Nb3C [C2/m] by DFT (r2SCAN) => heat of formation -0.34 eV/atom
PuCuHg [Imma] by DFT (r2SCAN) => heat of formation -0.09 eV/atom
NaRh2NbO6 [R-3] by DFT (r2SCAN) => heat of formation -1.70 eV/atom
NiSe4 [R-3] by r2SCAN+rVV10 => heat of formation -0.07 eV/atom
LuTaRu4Sn2 [R-3m] by DFT (r2SCAN) => heat of formation -0.52 eV/atom
MnAl3Ge [Pmm2] by DFT (r2SCAN) => heat of formation -0.08 eV/atom
Ta2ON2 [Pca2_1] by DFT (r2SCAN) => heat of formation -1.79 eV/atom
Cu3Co4O7 [R3m] by r2SCAN+U => heat of formation -1.05 eV/atom
Y2MoO5(O2) [P2_1/c] by r2SCAN+rVV10 => heat of formation -2.85 eV/atom
CoMn2O5 [Imma] by r2SCAN+U => heat of formation -1.69 eV/atom
cubic perovskite LaCoO3 by DFT (r2SCAN) => heat of formation -2.51 eV/atom; vs experiment: LaCoO3 (R-3c): formation enthalpy -1232 kJ/mol, or -2.554 eV/atom (powder, 298.15 K, acid solution calorimetry)
NiTiSiO5 [Pnnm] by r2SCAN+U => heat of formation -2.69 eV/atom
anticotunnite Cs2Se by DFT (r2SCAN) => heat of formation -1.28 eV/atom
La2Ge2VN5 [C2/c] by DFT (r2SCAN) => heat of formation -0.96 eV/atom
NiFe2Se3 [Pmmn] by r2SCAN+rVV10 => heat of formation -0.35 eV/atom
Co3B2 [P2_1/c] by DFT (r2SCAN) => heat of formation -0.19 eV/atom
K8Ag2MoS8 [Cc] by DFT (r2SCAN) => heat of formation -1.03 eV/atom
Ni4PdPt [Pmm2] by DFT (r2SCAN) => heat of formation -0.04 eV/atom
Li4InO2 [C2/m] by DFT (r2SCAN) => heat of formation -1.56 eV/atom
Al2Te5 [C2/m] by r2SCAN+rVV10 => heat of formation -0.38 eV/atom
Zn3AlCrN4 [P2_1/c] by r2SCAN+rVV10 => heat of formation -0.55 eV/atom
Co2FeSbO6 [R3] by r2SCAN+U => heat of formation -1.52 eV/atom
CuSiO3 [Pmma] by DFT (r2SCAN) => heat of formation -2.06 eV/atom
La2ZrTi4N8 [I4/mmm] by DFT (r2SCAN) => heat of formation -1.68 eV/atom